Computed values

crystal; symmetry; system; theory; result; experiment
LiNbO3; C2/m; -; HSE06@PBE; theoretical smallest direct gap 5.716 eV; LiNbO3 (R3c): smallest direct gap 3.8 eV (single crystal, optical absorption)
Ni2Zn2SbAs; No. 99; [001] axis strained uniaxially by -1%; GGA-PBE; density of states within about 0.2 eV of the Fermi level 0.402 states/eV per atom; -
Ti3Ga; No. 139; -; PET-OMat-S (machine-learned potential); volume 16.4 Å³/atom; Ti3Ga (P63/mmc): volume 16.54 Å³/atom (diffraction)
Mg3CdS3Se; No. 38; -; GGA-PBE; volume 24.7 Å³/atom; -